{"compound": "trigonal Hf1 Mo1 N1", "space_group": "P3m1", "method": "PET-OMat-S (machine-learned potential)", "wavenumber of the lowest-lying optical phonon at the Brillouin zone centre (negative if imaginary) [cm-1]": 111.9}
{"compound": "YAg2", "space_group": "I4/mmm", "method": "PBE", "wavenumber of the lowest-lying optical phonon at the Brillouin zone centre (negative if imaginary) [cm-1]": 99.10}
{"compound": "rhombohedral As2 C1 Ca1", "space_group": "R-3m", "method": "LDA", "remark": "doubtful", "me* [m₀]": 0.95}
{"compound": "hcp hafnium metal", "system": "at 3 GPa", "method": "PBEsol", "remark": "without LO-TO splitting", "highest Γ-point phonon frequency [cm-1]": 115}
{"compound": "cubic lutetium dihydride", "space_group": "Fm-3m", "system": "on the lattice of LaH2", "method": "PET-OMat-S (machine-learned potential)", "polycrystalline longitudinal sound velocity [km/s]": 2.978, "S-wave velocity of the polycrystalline material [km/s]": 2.125, "elastic-constant Debye temperature TD [K]": 277.4}
{"compound": "palladium", "system": "-1.2% uniaxial strain along [001]", "experiment": "unstrained Pd (Fm-3m): resistivity 10.8 μΩ cm (bulk value), resistivity 11 μΩ cm (293 K)", "method": "r2SCAN", "300 K lattice-scattering resistivity in the basal plane [micro-ohm cm]": 9.506, "e-ph resistivity at 300 K (I ∥ c) [micro-ohm cm]": 9.706, "electron-phonon coupling constant λ": 0.396, "electron MFP at 300 K [nm]": 7.773}
{"compound": "cubic potassium metal", "space_group": "Im-3m", "system": "at 3 GPa", "experiment": "K (Im-3m) at ambient pressure: volume 71.77 Å³/atom (66 K, diffraction)", "method": "PBEsol", "mean atomic volume [Å³/atom]": 48.1}
{"compound": "B2 ruthenium monoaluminide", "system": "+4.5% shear strain between [110] and [001]", "method": "PET-OMat-S (machine-learned potential)", "wavenumber of the lowest-lying optical phonon at the Brillouin zone centre (negative if imaginary) [cm-1]": 274.7}
{"compound": "LaOCl", "space_group": "P4/nmm", "method": "PBEsol", "remark": "without LO-TO splitting", "highest Γ-point phonon frequency [cm-1]": 461}
{"compound": "IrCuGa2", "space_group": "P4/mmm", "system": "on the lattice of IrCuAl2", "method": "optB88-vdW", "theoretical band-gap energy [eV]": 0.00}
{"compound": "IrAgCu2", "space_group": "P4/mmm", "method": "PBEsol", "density [g/cm3]": 13.38, "average nearest-neighbor distance ⟨dNN⟩ [Å]": 2.588, "cell length a [Å]": 4.362, "c-axis lattice parameter [Å]": 2.787, "⟨d⟩ from the Ir site to its 12 NNs [Å]": 2.704}
{"compound": "orthorhombic B4 Hf1 Nb1", "space_group": "Pmmm", "method": "PBEsol", "mean atomic volume [Å³/atom]": 9.4}
{"compound": "NbC", "space_group": "P-6m2", "method": "PBEsol", "ρ0λ within the basal plane [10⁻¹⁶ Ω m²]": 6.540, "c-axis resistivity–mean free path product [10⁻¹⁶ Ω m²]": 8.055}
{"compound": "hexagonal niobium disilicide", "space_group": "P6422", "system": "on the lattice of CrSi2", "method": "LDA", "D(E) averaged from about 0.2 eV below to about 0.2 eV above EF [states/eV per atom]": 0.359}
{"compound": "hexagonal C1 Ru1 Zr2", "space_group": "P63/mmc", "method": "PET-MAD-S 1.6 (machine-learned potential)", "C44 [GPa]": 63.45, "Hill-averaged Poisson ratio": 0.285, "polycrystalline longitudinal sound velocity [km/s]": 6.100, "S-wave velocity of the polycrystalline material [km/s]": 3.344, "elastic-constant Debye temperature TD [K]": 443.6}
{"compound": "anti-CdCl2-type cesium monoxide", "method": "mBJ", "me* [m₀]": 0.52}